crystal; space group; system; method; remark; formation energy [eV atom⁻¹]; experiment
Cu5Au5Sn2; #4; 2 + 2 superlattice; DFT-LDA; doubtful: it includes the strain energy of another functional's geometry; -0.01; -
ZrTiMn4; #216; -; WC; doubtful: it includes the strain energy of another functional's geometry; -0.26; -
PdGa; #221; -; PET-OMat-S (machine-learned potential); -; -0.55; PdGa (P213): formation enthalpy = -0.7421 eV/atom (powder, direct synthesis calorimetry)
α-SnS; -; -; r²SCAN+rVV10; -; -0.56; formation enthalpy = -100 kJ/mol, or -0.5182 eV/atom (298 K)
Mn6CoNi; P-6m2; 1 + 1 superlattice; RPA@r²SCAN; doubtful: it includes the strain energy of another functional's geometry; 0.06; -
Ce2Co2SiGeH2; #99; 1 + 1 superlattice; AM05; doubtful: it includes the strain energy of another functional's geometry; -0.67; -
RhAuIn4; P4/mmm; -; r²SCAN+SOC; -; -0.38; -
Ag2AlGaS4; #156; 2 + 2 superlattice; DFT-LDA; doubtful: it includes the strain energy of another functional's geometry; -0.66; -
Ta2AsP; #44; 3 + 3 superlattice; r2SCAN meta-GGA; -; -0.81; -
Y4PdAuPb2; #2; 2 + 2 superlattice; OFR2; doubtful: it includes the strain energy of another functional's geometry; -0.77; -
Ba2MgCu3P4; #115; -; DFT (PBEsol); -; -0.66; -
Cr2Ga; #139; -; AM05; -; -0.08; -
ScNbCN; #164; 4 + 4 superlattice; DFT (PBEsol); -; -1.20; -
PdCuSe4; #10; -; rSCAN; doubtful: it includes the strain energy of another functional's geometry; -0.19; -
V3Mo3Si2; R32; 1 + 1 superlattice; DFT-LDA; doubtful: it includes the strain energy of another functional's geometry; -0.53; -
V3Cr3Sn2; #155; 1 + 1 superlattice; DFT (PBEsol); -; 0.00; -
WMoP2Br2; #156; -; rev-vdW-DF2; -; -0.26; -
Sc4AuCuAgCd; #160; 1 + 1 superlattice; SevenNet-0 (machine-learned potential); -; -0.44; -
Co4PdPtNi6; P3m1; 1 + 1 superlattice; DFT (PBEsol); -; 0.07; -
RhPt2Al2; #65; -; HSE06 hybrid DFT; doubtful: it includes the strain energy of another functional's geometry; -1.11; -
TiSeHBr; R3m; -; DFT-LDA; doubtful: it includes the strain energy of another functional's geometry; -1.14; -
TaTiW2; #123; 1 + 1 superlattice; HSE06 hybrid DFT; doubtful: it includes the strain energy of another functional's geometry; 0.05; -
LaTeO; #64; -; r2SCAN meta-GGA; -; -2.64; -
Ir2SnGe; #187; 1 + 1 superlattice; SOGGA; -; -0.21; -